Calculations on Sn₃MgO₄ in Cm with PBE+D3(BJ) yield a volume of 16.0 Å³ per atom. Calculations on AgIn in C2/m (+3% biaxial strain in the (001) plane, other dimensions held) with r2SCAN yield a lowest optical phonon at the zone centre (negative if imaginary) of 47.87 cm⁻¹. Calculations on SnC₄ in R3m with PET-OMat-S (machine-learned potential) yield an elastic constant C44 of 23.41 GPa and a Poisson's ratio (Hill average) of 0.356. With LDA, we obtain for ZrSiC₂ in P3m1 (at 6 GPa) (remark: doubtful: the gap is so narrow that the bands may be crossed or inverted) a calculated smallest direct gap of 0.217 eV. With PBE+D3(BJ), we obtain for ordered WSe₀.₅Te₁.₅ in P3m1 (at 4 GPa) a volume of 21.7 Å³ per atom. With HSE06, we obtain for a free-standing 2D crystal of SnTiSSe₃ (+1% uniaxial strain along a shortest lattice vector) a work function of 6.06 eV. With PBEsol, we obtain for WV₂P₃ in P6̄2c a density of states within about 0.4 eV of the Fermi level of 0.446 states/eV per atom. Calculations on Ni3Cu3Sn2 in R-3m with LAK yield a density of states within about 0.2 eV of the Fermi level of 0.413 states/eV per atom. With PBE+D3(BJ), we obtain for ScBN₂ in R3 a calculated smallest direct gap of 0.607 eV. Calculations on Ge₂SiC in P3m1 (+3% biaxial strain in the (0001) plane) with r2SCAN (remark: doubtful) yield a density of states within about 0.2 eV of the Fermi level of 0.082 states/eV per atom. With PET-OMat-S+D3(BJ) (machine-learned potential), we obtain for CoRh2O4 in Fd-3m a volume of 11.1 Å³ per atom. With PBEsol, we obtain for CuAsF4 in Cmmm (at 9 GPa) (remark: doubtful) a density of states within about 0.2 eV of the Fermi level of 0.525 states/eV per atom. Calculations on AlCdLuC₂ in P4̄m2 with PET-OMAD-S (machine-learned potential) yield a formation energy of 0.49 eV per atom. With PBE, we obtain for Al₄CuAg in P4/mmm a volume of 17.9 Å³ per atom. With PBEsol, we obtain for SnHg₄Se₅ in I4/mmm a formation energy of -0.19 eV per atom. With SevenNet-0 (machine-learned potential), we obtain for AgLiH₂O₂ in Pma2 (remark: doubtful: it relaxed to a cell whose proportions differ from the given one's by over 8%) a volume of 10.4 Å³ per atom. With r2SCAN, we obtain for Ni₃Co₃Mg₂C₂ in P4mm a formation energy of -0.05 eV per atom. With PBEsol, we obtain for LuY₃O₆ in R3 (+3.6% biaxial strain in the (0001) plane) an electron effective mass of 0.45 electron masses. In the lab, Mg0.2Zn0.8O (wurtzite, P63mc) shows a band gap of 3.58 eV (film, 300 K, UV-Vis transmittance and reflectance). With HSEsol, we obtain for MgZn4O5 in I-4m2 (-2.25% uniaxial strain along [001]) a calculated band gap of 2.69 eV. With PBEsol, we obtain for Hg4SeTe3 in R-3m a lowest optical phonon at the zone centre (negative if imaginary) of 35.50 cm⁻¹. With r2SCAN, we obtain for FeRuBi₂O₆ in R3 a magnetic moment of 0.41 μB per atom. Calculations on TiN (titanium(III) nitride) (-1.5% biaxial strain in the (001) plane) with PBEsol (remark: without LO-TO splitting) yield a highest zone-center phonon of 585 cm⁻¹. Calculations on GeSi3 in R3m (+3% biaxial strain in the (0001) plane) with HSE06@PBE yield a calculated smallest direct gap of 0.878 eV. Calculations on GaIn₂As₃ in P3m1 (on the lattice of In2GaP3) with HSE06 yield a calculated band gap of 1.02 eV.